We ran DFT-r2SCAN on Mg5Se2Te3 in C2/m and found that its density is 4.592 g/cm³, its mean distance to the nearest neighbour is 2.783 Å, its lattice constant a is 12.84 Å, its lattice constant b is 5.778 Å, its lattice constant c is 9.099 Å and its β of the conventional cell is 134.8 °. We ran DFT-PBEsol on P2MnFeO6 in R3m and found that its density is 3.196 g/cm³, its mean distance to the nearest neighbour is 1.674 Å, its lattice constant a is 5.531 Å, its lattice constant c is 15.81 Å and its mean distance from the P site to its 3 nearest neighbours is 1.607 Å. We ran DFT-r2SCAN on L11 PdPt and found that its density is 16.57 g/cm³, its mean distance to the nearest neighbour is 2.766 Å, its lattice constant a is 2.766 Å, its lattice constant c is 13.68 Å and its mean distance from the Pd site to its 12 nearest neighbours is 2.775 Å. We ran DFT-PBE on Sn2AlTaO6 in P4/mmm and found that its density is 7.272 g/cm³, its mean distance to the nearest neighbour is 2.086 Å, its lattice constant a is 3.964 Å, its lattice constant c is 7.868 Å and its mean distance from the Sn site to its 17 nearest neighbours is 2.943 Å. We ran DFT-PBEsol on Mg3CdO4 in Pm-3m ((001) in-plane biaxial strain of +2%) and found that its density is 4.757 g/cm³, its mean distance to the nearest neighbour is 2.165 Å, its shortest distance from Cd to its first shell of neighbours is 2.165 Å, its longest distance from Cd to its first shell of neighbours is 2.242 Å and its strain normal to the (001) plane is -1.496 %. When Sr2ZrRuO6 in I4/m is calculated with DFT-PBE, the density is 5.792 g/cm³, the mean distance to the nearest neighbour is 2.138 Å, the lattice constant a is 5.705 Å, the lattice constant c is 8.166 Å and the mean distance from the Zr site to its 6 nearest neighbours is 2.085 Å. We ran DFT-r2SCAN on MoAl in Cmmm and found that its density is 6.746 g/cm³, its mean distance to the nearest neighbour is 2.687 Å, its lattice constant a is 3.279 Å, its lattice constant b is 4.336 Å, its lattice constant c is 4.257 Å and its mean distance from the Mo site to its 14 nearest neighbours is 2.881 Å. When CsNdNi4As4 in C2/m is calculated with DFT-PBEsol, the density is 7.206 g/cm³, the mean distance to the nearest neighbour is 2.490 Å, the lattice constant a is 12.90 Å, the lattice constant b is 3.888 Å, the lattice constant c is 7.820 Å and the β of the conventional cell is 107.5 °. When IrSi in P2_13 is calculated with DFT-PBE, the density is 13.51 g/cm³, the mean distance to the nearest neighbour is 2.481 Å, the lattice constant a is 4.767 Å and the mean distance from the Ir site to its 13 nearest neighbours is 2.746 Å. When IrSi (Pnma) is measured, the density is 13.1 g/cm³. We ran DFT-PBEsol on BaAlGeH in P3m1 and found that its density is 4.784 g/cm³, its mean distance to the nearest neighbour is 2.148 Å, its lattice constant a is 4.328 Å, its lattice constant c is 5.093 Å and its mean distance from the Ba site to its 3 nearest neighbours is 2.571 Å. In the lab, BaAlGeH (P3m1) shows a = 4.345 Å (powder diffraction). We ran rev-vdW-DF2 on AgBiOCl2 in Cmcm and found that its density is 6.370 g/cm³, its mean distance to the nearest neighbour is 2.476 Å, its lattice constant a is 3.639 Å, its lattice constant b is 13.35 Å, its lattice constant c is 8.665 Å and its mean distance from the O site to its 4 nearest neighbours is 2.380 Å. When Zn2SSe in R3m is calculated with DFT-PBEsol, the density is 4.836 g/cm³, the mean distance to the nearest neighbour is 2.349 Å, the lattice constant a is 3.885 Å, the lattice constant c is 19.05 Å and the mean distance from the Zn site to its 4 nearest neighbours is 2.381 Å. We ran DFT-PBEsol on NbMoN2 in P-6m2 and found that its density is 8.769 g/cm³, its mean distance to the nearest neighbour is 2.181 Å, its lattice constant a is 2.891 Å, its lattice constant c is 5.675 Å and its mean distance from the Nb site to its 6 nearest neighbours is 2.209 Å. When GaY2BP4 in Pm is calculated with DFT-PBEsol, the density is 4.056 g/cm³, the mean distance to the nearest neighbour is 2.270 Å, the lattice constant a is 5.547 Å, the lattice constant b is 3.675 Å, the lattice constant c is 7.677 Å and the β of the conventional cell is 91.22 °. We ran DFT-PBE on CdZnSe2 in P6_3mc and found that its density is 5.222 g/cm³, its mean distance to the nearest neighbour is 2.536 Å, its lattice constant a is 4.214 Å, its lattice constant c is 13.88 Å and its mean distance from the Se site to its 4 nearest neighbours is 2.591 Å. We ran DFT-PBEsol on OsSe2 in Pa-3 (-2.4% biaxial strain in the (001) plane) and found that its density is 11.44 g/cm³, its mean distance to the nearest neighbour is 2.426 Å, its shortest distance from Os to its first shell of neighbours is 2.426 Å, its longest distance from Os to its first shell of neighbours is 2.461 Å and its strain normal to the (001) plane is 1.090 %.